DFT results

SCAN gives As1 Cd2 Mg1 P1 (space group P3m1, no. 156) (+3.6% uniaxial deformation along [112̄0], cell otherwise fixed) an energy relative to the unstrained cell of 7.264 meV/atom and a uniaxial stress, positive in tension of 3.338 GPa.
LDA gives Fe1 S1 (space group P6̄2c, no. 190) a density of states within about 0.4 eV of the Fermi level of 1.025 states/eV per atom, a spin polarisation near the Fermi level of -33.70 % and a largest spin moment on one atom of 0.867 μB. Measurements on Fe1 S1 (NiAs type, P63/mmc) find an ordered moment of 4 μB (for Fe).
PBEsol predicts that wurtzite BeS (at 5 gigapascals) has a lowest optical phonon at the zone centre (negative if imaginary) of 153.0 cm⁻¹ and a mean electronic relative permittivity of 5.502.
MACE-MPA-0 (machine-learned potential) predicts that α-Ti₂O₃ ((101̄0)-plane biaxial strain: -0.5%) has a volume of 10.5 Å³/atom. In experiments on unstrained Ti2O3 (R-3c), the volume is 10.53 Å³/atom (diffraction).
PBEsol gives Mg2 O2 P1 Sc1 (space group I4/mmm, no. 139) a lowest optical phonon at the zone centre (negative if imaginary) of -27.01 cm⁻¹.
GFN1-xTB (tight binding) gives S2 Zr1 (space group Fm3̄m, no. 225) a volume of 20.4 Å³/atom.
PET-OMAD-S (machine-learned potential) predicts that Ge1 Si1 Ta2 (space group Immm, no. 71) has a volume of 15.9 Å³/atom.
PBE predicts that NiSi (space group Pnma) (on the lattice of PtSi) has a density of states within about 0.4 eV of the Fermi level of 0.388 states/eV per atom.